crystal, symmetry, case, experiment, theory, volume [Å³/atom]
C₆H₆BFO₂, P2₁/c, (010)-plane biaxial strain: +2%, "unstrained C6H6BFO2 (P21/c): volume 10.13 Å³/atom (294 K, diffraction)", r2SCAN+D3(BJ), 9.6